First-principles data

Task: estimate the DFT-LDA result for the KBiS₂(112̄0) surface (R3̄m) (6.1 Å film).
Answer: EA 3.7 eV

Task: estimate the revPBE+D3 result for a sheet of Al3GaTe2SeS (remark: doubtful).
Answer: EA 3.2 eV

Q: What does GGA-PBEsol give for the Li₃Sb(110) surface (Fm3̄m) (9.3 Å film)?
A: The EA is 2.9 eV.
Experiment gives Li3Sb (hexagonal, P63/mmc) an electron affinity of 2.9 eV (n-type).

Q: What does optB88-vdW give for a sheet of WMoSe4 (Pmma) (2 layers)?
A: The EA is 4.1 eV.

Q: What does GGA-PBE give for the (11-20) surface of MgPbSeTe (R3m) (8.5 Å film)?
A: The EA is 3.5 eV.

Task: estimate the HSEsol result for the Al₄P₂AsSb(112̄0) surface (R3m) (8.0 Å film).
Answer: EA 4.2 eV

Task: estimate the DFT-LDA result for a (0001)-oriented film of SiO₂ (about 9 Å thick, with S for the outermost O).
Answer: EA 4.3 eV

Q: What does HSE give for an ultrathin sheet of CdI2-type HfS₂ (4 layers)?
A: The EA is 5.0 eV.

Task: estimate the DFT-LDA result for a sheet of monoclinic InSe (C2/m) (3 layers).
Answer: EA 4.4 eV
As measured, InSe (layered, R3m) has an electron affinity of 4.45 eV (few layers).

Q: What does PBE0@PBE give for a sheet of InGaS2 (R3m) (4 layers) (remark: doubtful)?
A: The EA is 4.7 eV.

Q: What does PBEsol+D3 give for a sheet of Sb2Se2Te (R-3m) (1 layer)?
A: The EA is 4.6 eV.

Q: What does GGA-PBE give for the corundum-type Ga₂O₃(0001) surface (9.0 Å film)?
A: The EA is 3.9 eV.
In experiments on Ga2O3 (C2/m), the electron affinity is 4 eV.

Task: estimate the PBEsol+D3(BJ) result for the ordered Sn₀.₅Si₀.₅O₂(010) surface (Cmmm) (13.0 Å film).
Answer: EA 6.0 eV

Q: What does AM05 give for the ordered CdS₀.₅Se₀.₅(112̄0) surface (P3m1) (8.4 Å film)?
A: The EA is 4.1 eV.

Q: What does HSE give for the Al₂BAs₃(112̄0) surface (P3m1) (5.8 Å film) (remark: doubtful: the step to a band edge, which was taken from another method's bands, may not hold here)?
A: The EA is 4.3 eV.

Q: What does GGA-PBEsol give for Sn_Se× (site 3 of 4) in a sheet of Sn₂GeS₂Se₄ (27-atom cell)?
A: The EA is 4.9 eV.